DFT results

compound & space group & system & measured & method & remark & result \\
\hline
monoclinic SnCa$_2$GeSe$_4$ & No. 10 & -0.75% biaxial strain in the (001) plane & - & TPSS & - & theoretical E$_g$ (direct) 1.059 eV \\
BeZn4Se2Te3 & Cm & - & - & DFT-HSE06 & - & theoretical E$_g$ (direct) 2.135 eV \\
trigonal PtTiHfS$_6$ & No. 156 & - & - & r²SCAN+rVV10+SOC & - & theoretical E$_g$ (direct) 0.585 eV \\
KRbCu2ZrTe4 & P2 & - & - & revTPSS & - & theoretical E$_g$ (direct) 1.472 eV \\
Cs2NaInH6 & Fm-3m & at 1.5 GPa & - & GW (G0W0 from HSE06) & - & theoretical E$_g$ (direct) 3.974 eV \\
trigonal Mg$_2$SeI$_2$ & No. 164 & on the lattice of Mg2SeBr2 & - & RS-DDH & - & theoretical E$_g$ (direct) 4.425 eV \\
rhombohedral La$_2$OSeF$_2$ & No. 166 & - & - & M08-SO & - & theoretical E$_g$ (direct) 5.441 eV \\
tetragonal GaAg$_2$ScS$_4$ & No. 82 & - & - & DFT-HSE06 & - & theoretical E$_g$ (direct) 3.113 eV \\
trigonal GaIn$_2$Sc$_3$N$_6$ & No. 156 & - & - & DFT-r2SCAN & - & theoretical E$_g$ (direct) 1.616 eV \\
rhombohedral Pb$_3$GeO$_6$ & No. 148 & on the lattice of Pb3SnO6 & - & DFT-HSE06 & - & theoretical E$_g$ (direct) 1.498 eV \\
rhombohedral CdMgO$_2$ & No. 160 & - & - & DFT-HSE06 & - & theoretical E$_g$ (direct) 2.173 eV \\
trigonal Ag$_3$RbTe$_2$ & No. 164 & -0.8% biaxial strain in the (0001) plane & - & RS-DDH & - & theoretical E$_g$ (direct) 3.067 eV \\
rhombohedral Al$_4$GaP$_2$As$_3$ & No. 160 & - & - & DFT-r2SCAN & - & theoretical E$_g$ (direct) 2.024 eV \\
Na2TiCl6 & P-3m1 & - & - & WC & - & theoretical E$_g$ (direct) 1.982 eV \\
triclinic KB$_3$S$_5$ & No. 1 & - & - & GW (G0W0 from HSE06) & - & theoretical E$_g$ (direct) 4.710 eV \\
trigonal NaRbPH & No. 156 & - & - & DFT-HSE06 & - & theoretical E$_g$ (direct) 2.044 eV; directionally averaged hole effective mass (harmonic mean) 1.112 m₀ \\
monoclinic Pt$_2$ZrSe$_5$Te & No. 8 & - & - & HSE06+D3(BJ) & - & theoretical E$_g$ (direct) 0.658 eV; directionally averaged hole effective mass (harmonic mean) 0.503 m₀ \\
LaNbO4 & I41/a & +3% uniaxial strain along [001] & unstrained LaNbO4 (monoclinic fergusonite, C2/c): band gap = 4.35 eV (powder, UV-vis diffuse reflectance) & HISS+SOC & - & theoretical E$_g$ (direct) 6.705 eV \\
rhombohedral KNaSe & No. 166 & - & - & DFT-HSE06 & - & theoretical E$_g$ (direct) 2.258 eV \\
fergusonite lutetium orthoniobate & No. 15 & +1.6% uniaxial strain along [100] & - & DD-r²SCANH & - & theoretical E$_g$ (direct) 6.153 eV \\
monoclinic Sr$_6$S$_5$Se & No. 12 & +0.75% biaxial strain in the (001) plane & - & DFT-HSE06 & - & theoretical E$_g$ (direct) 3.814 eV; E(ε) − E(0) 0.909 meV atom⁻¹; mean in-plane stress σ$_∥$ (positive = tensile) 0.687 GPa \\
triclinic VTaZnO$_6$ & No. 1 & +3% biaxial strain in the (001) plane, other dimensions held & - & DFT-HSE06 & - & theoretical E$_g$ (direct) 4.080 eV \\
trigonal AlIn$_5$As$_2$Sb$_4$ & No. 156 & on the lattice of Ga5AlAs2Sb4 & - & DFT-r2SCAN & - & theoretical E$_g$ (direct) 0.337 eV \\
tetragonal ZnCuAgGeTe$_4$ & No. 82 & +1.5% biaxial strain in the (001) plane & - & HSE12s & doubtful & theoretical E$_g$ (direct) 0.501 eV \\